Calculated properties

[PBEsol, Reuss's bound at 300 K, on the crystal relaxed again in that] dwornikite (NiSO₄·H₂O): bulk modulus B0 = 61 GPa; vs experimental value: bulk modulus = 60 GPa (monoclinic kieserite type (alpha), high-pressure crystallography)
[HSEsol] B1 NbC: bulk modulus B0 = 345 GPa; vs experimental value: bulk modulus = 320 GPa (298 K, isothermal)
[vdW-DF2] AlB2-type TaB2 [P6/mmm]: bulk modulus B0 = 271 GPa; vs experimental value: bulk modulus = 336.3 GPa (AlB2-type hexagonal, powder, equation of state from high-pressure X-ray diffraction)
[MS2, Reuss's bound, as under hydrostatic pressure] brucite MgO₂H₂: bulk modulus B0 = 43 GPa; vs experimental value: bulk modulus = 42 GPa (brucite)
[LDA] L12 FeNi3 [Pm-3m]: bulk modulus B0 = 251 GPa
[BEEF-vdW] CsCl-type FeTi: bulk modulus B0 = 190 GPa
[PBE0, Reuss's bound, as under hydrostatic pressure] rhombohedral Sb [#166]: bulk modulus B0 = 31 GPa; vs experimental value: bulk modulus = 42 GPa (trigonal)
[r2SCAN+rVV10, Reuss's bound, as under hydrostatic pressure] orthorhombic FeOCl [#59]: bulk modulus B0 = 31 GPa; vs experimental value: bulk modulus = 45 GPa (FeOCl type, 6 K, XRD equation of state)
[PET-OMat, Reuss's bound at 300 K, on a structure that the potential relaxed and DFT didn't] galena (PbS) [Fm-3m]: bulk modulus B0 = 45 GPa; vs experimental value: bulk modulus = 51 GPa (alpha, rock salt (B1), angle-dispersive powder XRD in DAC)
[r2SCAN+D4] cubic CoSb₃ [#204]: bulk modulus B0 = 95 GPa; vs experimental value: bulk modulus = 84 GPa (skutterudite)
[optB86b-vdW] trigonal CaO₂H₂ [#164]: bulk modulus B0 = 39 GPa; vs experimental value: bulk modulus = 32.2 GPa (single crystal, Brillouin scattering)
[RPBE] monoclinic LiNaHSiB₃O₈ [#14]: bulk modulus B0 = 48 GPa
[GGA-PBEsol] antifluorite Be2B [Fm-3m]: bulk modulus B0 = 149 GPa; vs experimental value: bulk modulus = 152 GPa (ceramic, contains BeO and BeB2 impurities, some porosity)
[GGA-PBE] Th3P4-type La₃S₄: bulk modulus B0 = 75 GPa; vs experimental value: bulk modulus = 74 GPa
[optB88-vdW] wolframite-type MgWO4 [P2/c]: bulk modulus B0 = 142 GPa; vs experimental value: bulk modulus = 160 GPa (wolframite, powder, high-pressure x-ray diffraction)
[optB86b-vdW] orthorhombic CuSe₃Br [#53]: bulk modulus B0 = 23 GPa
[vdW-DF-cx] scheelite-type GdLiF₄: bulk modulus B0 = 78 GPa; vs experimental value: bulk modulus = 76 GPa (Birch-Murnaghan fit)
[revPBE] zinc-blende CdS [#216]: bulk modulus B0 = 49 GPa; vs experimental value: CdS (P63mc): bulk modulus = 62 GPa
[revPBE+D3] gray As [#166]: bulk modulus B0 = 64 GPa; vs experimental value: bulk modulus = 59 GPa
[GGA-PBEsol] rock-salt EuSe: bulk modulus B0 = 51 GPa; vs experimental value: bulk modulus = 52 GPa (cubic)
[rVV10] epsilon-FeSi [#198]: bulk modulus B0 = 212 GPa; vs experimental value: bulk modulus = 172 GPa (B20, powder, X-ray diffraction in multianvil apparatus)
[r2SCAN+D3] Na3Li(SO4)2·6H2O [R3c]: bulk modulus B0 = 36 GPa
[SCAN] perovskite ScNdO₃: bulk modulus B0 = 176 GPa
[RPA] body-centered orthorhombic BeH₂, on the r2SCAN structure (remark: Reuss's bound; only a stand-in for this quantity): bulk modulus B0 = 27 GPa